TiO2 (Pna21, orthorhombic), -2% [010] uniaxial strain | LDA+U | volume: 24 Å³/atom [measured: unstrained TiO2 (P42/mnm): volume = 10.39 Å³/atom (diffraction)]